Calculated properties

| compound | space group | theory | volume [Å³ per atom] | experiment |
|---|---|---|---|---|
| Y2NiIr4Ga3 | P-4m2 | r²SCAN | 17.4 | - |
| La5AgSn2 | I4/mmm | r²SCAN | 30.6 | - |
| cesium yttrium mercury selenide CsYHgSe3 | Cmcm | r2SCAN+rVV10 | 30.9 | volume = 30.65 Å³/atom (153 K, diffraction) |
| KHIBr | Pm | r2SCAN+rVV10 | 36.6 | - |
| LaRhGa11 intermetallic | C2/m | r²SCAN | 18.1 | - |
| CdB5O7F3 | Cmc21 | r²SCAN | 10.1 | - |
| K2AgCr2O8·2H2O | P-1 | r²SCAN | 12.8 | - |
| strontium cerium technetium oxide Sr2CeTcO6 | P21/c | r²SCAN | 14.2 | - |